Calculated properties

According to r2SCAN, the (10-2) surface of Sn4(C2O4)(PO4)2 (P21/c) has a γ_surf of 0.31 J/m^2.

At the r2SCAN level, fct iron platinum(102) shows a work function Φ of 4.22 eV.

At the r2SCAN level, Li24RuNb7O32 (R3m) shows a V/N of 9.2 A^3/atom.

At the r2SCAN level, the (111) surface of Zr3Zn3N (Fd-3m) (remark: on the ZrZn side of (111), next to Zn and Zr) shows a r²SCAN co-adsorption energy of adjacent H2 fragments of -1.91 eV.

At the PBEsol level, Ba2Pb(AsO4)2 (R-3m) shows a computed band gap E_g of 3.87 eV.

At the r2SCAN level, an oxygen interstitial defect in V5SiC2 (I4/mcm) shows an O binding energy (one added atom) of 1.38 eV, an effective volume of one added oxygen atom of 8.4 Å3 and a difference in total cell magnetic moment (with minus without one interstitial O atom) of 0.00 Bohr magnetons.

According to r2SCAN, LaNi3Ge2 (P63/mmc) has a V/N of 16.2 A^3/atom.

According to the study of a defect (r²SCAN, against HSE06's band edges), a chlorine interstitial defect in La3ScO6 (R-3) has an E_f(defect) at E_F = (E_V + E_C)/2 for the most favorable chemical potentials of 2.34 eV and an interstitial incorporation energy of chlorine from its elemental phase, with the Fermi level at the centre of the band gap of 0.46 eV.

At the r2SCAN level, Au7CdAl2 (I4/mmm) shows a magnetic moment of 0.00 μB/atom.

At the r2SCAN level, Li2Pd5Si (Cmcm) shows a computed band gap E_g of 0.00 eV.

At the r2SCAN level, Ca3MgIn2 (Cmmm) shows an E_surf for the lowest-energy termination of the most easily formed face of 0.66 J/m^2 and a WF of the most easily formed facet in its most stable termination of 3.13 eV.

At the r²SCAN (on a learned potential's structures, which DFT didn't relax again where its forces were small, with any size correction from that potential's own relaxations) level, pyrochlore Lu2Ti2O7 (Fd-3m) (ion: Cu, by: interstitial, directions: 1) shows an E_m (Cu_i, lowest-barrier path) of 0.768 eV.

At the HSE06 level, K2AsP2 (Fddd) shows a computed direct band gap of 1.48 eV.

At the PBEsol level, K2NiF4-type SRO214 shows a V/N of 13.3 A^3/atom. In experiments on Sr2RuO4 (I4/mmm), the volume is 13.56 Å³/atom (diffraction).

According to r2SCAN, BiCuS (P1) has an incompressibility of 37 GPa.

According to r2SCAN, LaPdAg2(001) (I4/mmm) has a work function Φ of 3.60 eV.